{"compound": "AlCd3Ga2Ir6", "space_group": "Cmmm, No. 65", "method": "rev-vdW-DF2", "remark": "doubtful: it includes the strain energy of another functional's geometry", "enthalpy of mixing ΔH_mix from the P4/mmm end members Ir2CdAl and Ir2CdGa [meV per atom]": 1.492}
{"compound": "hcp Mg", "method": "AM05", "volume [Å³ per atom]": 23, "experimental value": "volume = 23.24 Å³/atom (diffraction)"}
{"compound": "TaTiGeSi3", "space_group": "C2", "method": "HSE06", "volume [Å³ per atom]": 15}
{"compound": "monoclinic NiO4W", "system": "(100) plane strained biaxially by +3%, remaining dimensions unchanged", "method": "r2SCAN", "remark": "not the ground state; without LO-TO splitting", "maximum zone-center phonon frequency (no LO-TO splitting) [cm^-1]": 846, "experimental value": "unstrained NiO4W (wolframite, monoclinic P2/c): highest zone-centre phonon = 890 cm⁻¹ (powder, Raman spectroscopy)"}
{"compound": "Sc2GeS4", "space_group": "R-3m", "method": "MACE-MPA-0+D3(BJ) (machine-learned potential)", "C44 [GPa]": 0.64, "Poisson's ratio (Hill)": 0.429}
{"compound": "CdS2Te2Zn3", "space_group": "R3m, No. 160", "method": "PET-OMat-S (machine-learned potential)", "volume [Å³ per atom]": 26}
{"compound": "AlF2H", "space_group": "C2/c, No. 15", "method": "PBEsol", "polycrystalline shear wave velocity [km s⁻¹]": 4.407, "θD from elastic constants [K]": 650.7}
{"compound": "S6Si2Ti", "space_group": "P-31m, No. 162", "method": "HSE06", "remark": "without LO-TO splitting", "maximum zone-center phonon frequency (no LO-TO splitting) [cm^-1]": 420}